First-principles data

When Sr2CoAl (#160) is calculated with MS2, the DOS within ~0.2 eV of EF is 0.868 states/eV per atom and the average electron speed at the Fermi level is 2.994 10⁵ m/s.
We ran r2SCAN on Sr2RhAl (#160) and found that its θD from elastic constants is 159.1 K.
When LaNaSeSO8 (#156) is calculated with SevenNet-l3i5 (machine-learned potential), the formation energy from the elements is -1.77 eV per atom.
We ran HSE06@PBE on NaSbS2 (sodium antimony disulfide) (#12) (+3% biaxial strain in the (001) plane) and found that its calculated Eg^dir is 0.869 eV. In experiments on NaSbS2 (alloy, Fm-3m), the smallest direct gap is 2.0 eV (film, optical absorption).
When Mg2ZrTaN4 (#74) (Imma order with 46% unlike pairs) is calculated with PET-OMat-S (machine-learned potential), the energy relative to the ordered P2/m structure is -2.359 meV atom⁻¹.
When ordered Cs1.5K0.5AgP (#6) is calculated with PET-MAD-S 1.6+D3(BJ) (machine-learned potential), the bulk modulus B0 is 22 GPa.
When Ti3Ni3Ge2Si (#44) (on the lattice of Ti3Pt3Ge2Si) is calculated with HSE06, the calculated energy band gap is 0.70 eV.
We ran PBEsol on MnCo5Tl6 (#65) and found that its DOS within ~0.4 eV of EF is 0.986 states/eV per atom, its spin polarisation near the Fermi level is -41.60 % and its maximum site-projected spin moment is 3.569 μB.
We ran MACE-MPA-0 (machine-learned potential) on Ag2CoSiTe4 (#121) and found that its lowest zone-centre optic mode frequency (negative when imaginary) is 47.51 cm⁻¹.
We ran r2SCAN+D3(BJ) on C10H10Br4N2Zn (#14) (remark: doubtful) and found that its hole effective mass mh* harmonically averaged over directions is 8.745 m_e.
We ran PBEsol+SOC on Sc3Co2Al4 (#174) (spins ferromagnetic) and found that its magnetic moment per atom is 0.06 μ_B/atom.
We ran GW (G₀W₀@HSE06) on C2H2N2O (#62) (at 3 GPa) and found that its calculated Eg^dir is 7.372 eV.
We ran PBEsol on ordered YPt5In1.5Ga0.5 (#38) and found that its formation energy from the elements is -0.72 eV per atom.
We ran PET-OMat-S (machine-learned potential) on WRhNiAg (#99) and found that its cell volume per atom is 14.5 Å3/atom.
We ran LDA on NbCo2Ge (Fm-3m) and found that its cell volume per atom is 12.4 Å3/atom.
When TiMn2Fe5 (#139) (+3% biaxial strain in the (001) plane) is calculated with SevenNet-l3i5 (machine-learned potential), the energy difference ΔE with respect to the unstrained lattice is 8.277 meV atom⁻¹ and the avg. in-plane stress (+ = tension) is 2.897 GPa.
We ran WC on A15 Ta3Sb (remark: doubtful: the average over energy may be far from the value at the Fermi level itself, and can even change the other way) and found that its DOS within ~0.2 eV of EF is 0.374 states/eV per atom.
When RbGeBiI6 (#149) is calculated with PBEsol, the Hill-averaged shear modulus GH is 3.22 GPa, the polycrystalline Young's modulus (Hill) is 8.59 GPa, the elastic stiffness constant C11 is 20.04 GPa, the elastic stiffness constant C12 is 11.34 GPa and the elastic stiffness constant C13 is 7.60 GPa.
When Ge3SSe2Te3 (#156) is calculated with LDA, the DOS within ~0.2 eV of EF is 0.617 states/eV per atom.
When ZnGa3AsTe4 (P1) is calculated with HSE06, the calculated energy band gap is 1.52 eV.
When ordered Ge1.5Si1.5N4 (#5) (on the lattice of Sn3Si3N8) is calculated with PBEsol, the effective mass of electrons is 0.23 m_e.
When BiNbO4 (bismuth niobate) (#88) is calculated with PBEsol, the cell volume per atom is 13.2 Å3/atom. Experiment gives BiNbO4 (P-1) a volume of 13.55 Å³/atom (diffraction).
We ran RPA@r2SCAN on SbAlO3 (#160) and found that its formation energy from the elements is -2.30 eV per atom.
When La2AgSi (#225) is calculated with SG4, the cell volume per atom is 25.3 Å3/atom.